Computed values

trigonal Sc-Ag-Au-Al compound Sc₃AgAu₂Al₃ [P31c, no. 159]; hybrid DFT (HSE06); volume 18 Å³ per atom
orthorhombic Mg-In-Zn-Sn compound MgIn₂ZnSn₂ [Ibam, no. 72]; DFT-PBEsol; volume 24 Å³ per atom
tetragonal GaBN₂ [P4̄m2, no. 115]; PBEsol+D3; volume 8 Å³ per atom
tetragonal Th₂NSbO [I4̄m2, no. 119]; DFT-PBEsol; volume 20 Å³ per atom
orthorhombic Ti-Ta-Mo compound Ti₃TaMo₈ [Immm, no. 71]; SG4; volume 16 Å³ per atom
monoclinic Fe-Pt-Ni compound Fe₂Pt₂Ni₅ [C2/m, no. 12]; EAM (force field); volume 12 Å³ per atom
monoclinic Bi₇SbP₆Se₂ [Cm, no. 8]; PET-OMat-S (machine-learned potential); volume 27 Å³ per atom
tetragonal silver indium selenide AgIn₅Se₈ [P4̄2m, no. 111]; PET-OMAD-S+D3(BJ) (machine-learned potential); volume 26 Å³ per atom; vs expt.: volume 27.86 Å³/atom (diffraction)
LaTaO4 [I41/a]; DFT (r2SCAN); volume 14 Å³ per atom; vs expt.: LaTaO4 (Cmc21): volume 13.61 Å³/atom (diffraction)
tetragonal yttrium iron telluride Y₅FeTe₄ [I4/m, no. 87]; vdW-DF3-opt2; volume 28 Å³ per atom
orthorhombic Ba-Ag-Ga compound BaAg₅Ga₂ [Immm, no. 71]; DFT (r2SCAN); volume 21 Å³ per atom
monoclinic barium strontium telluride BaSr₂Te₃ [C2/c, no. 15]; HSE12s; volume 40 Å³ per atom
orthorhombic AlInGe₂O₇ [Imma, no. 74]; DFT-PBEsol; volume 10 Å³ per atom
cubic Ti-Rh-Co-Sn compound TiRhCoSn [F4̄3m, no. 216]; DFT-PBEsol (remark: not the ground state); volume 15 Å³ per atom
Sr2OTe [Cmcm]; DFT (r2SCAN); volume 29 Å³ per atom
L12 Mg₃In [Pm3̄m, no. 221]; PET-OMAD-S (machine-learned potential); volume 22 Å³ per atom
rocksalt mercury telluride [Fm3̄m, no. 225]; DFT (LDA); volume 26 Å³ per atom; vs expt.: HgTe (F-43m): volume 33.85 Å³/atom (diffraction)
orthorhombic lithium barium phosphide Li₂BaP₂ [Fmmm, no. 69]; DFT-PBEsol; volume 20 Å³ per atom
hexagonal barium aluminum oxide BaAl₄O₇ [P6₃/m, no. 176]; DFT-PBEsol; volume 12 Å³ per atom
cubic Mn-Ag-Cu-Al compound MnAgCuAl [F4̄3m, no. 216]; DFT-PBEsol; volume 14 Å³ per atom
cubic Ti-Mo-Rh compound Ti₂MoRh [Fm3̄m, no. 225]; DFT-PBEsol; volume 15 Å³ per atom
rhombohedral aluminum niobium carbide AlNbC₂ [R3̄m, no. 166]; DFT-PBEsol; volume 10 Å³ per atom
La2Sc2BiSb [I4mm]; hybrid DFT (HSE06); volume 29 Å³ per atom
rocksalt silver fluoride; DFT-PBEsol; volume 15 Å³ per atom; vs expt.: volume 14.89 Å³/atom (diffraction)
rhombohedral tantalum niobium oxide TaNb₇O₁₂ [R3, no. 146]; DFT-PBEsol; volume 13 Å³ per atom
cubic titanium diselenide (TiSe₂) [Fd3̄m, no. 227]; vdW-DF3-opt2; volume 22 Å³ per atom; vs expt.: TiSe2 (P-3m1): volume 21.60 Å³/atom (diffraction)
tetragonal Y₅P₄S [I4/m, no. 87]; SevenNet-0 (machine-learned potential); volume 23 Å³ per atom
orthorhombic CuAgCr₂Sn₂Se₈ [Imm2, no. 44]; PET-OMat-S (machine-learned potential); volume 23 Å³ per atom
hexagonal Ti₄GaGeN₂ [P6̄m2, no. 187]; PET-OMAD-S (machine-learned potential); volume 13 Å³ per atom
TbZrSb [I4/mmm]; DFT (r2SCAN); volume 26 Å³ per atom
orthorhombic plutonium ruthenium osmium boride Pu₂RuOsB₈ [Amm2, no. 38]; PET-OMat-S (machine-learned potential) (remark: not the ground state); volume 10 Å³ per atom
hexagonal CsBrF₂ [P6₃/mmc, no. 194]; DFT (r2SCAN); volume 31 Å³ per atom